{"compound": "zinc-blende BP", "system": "uniaxial ε_[001] = +2.4%, ε⊥ = 0", "method": "PBEsol", "directional harmonic mean hole mass ⟨1/mh*⟩⁻¹ [m0]": 0.274, "E_strain [meV atom⁻¹]": 7.007, "uniaxial normal stress (compression negative) [GPa]": 8.096}
{"compound": "cubic SrF2", "method": "GW (G₀W₀@PBE)", "calculated band-gap energy [eV]": 10.22}
{"compound": "rock-salt ScAs", "space_group": "Fm-3m", "method": "PBEsol", "V/N [Å³/atom]": 19.9, "measured": "volume 20.39 Å³/atom (diffraction)"}
{"compound": "cubic Pd3Lu", "space_group": "Pm-3m", "method": "PBEsol", "calculated band-gap energy [eV]": 0.00, "measured": "band gap 0 eV (a metal, no gap)"}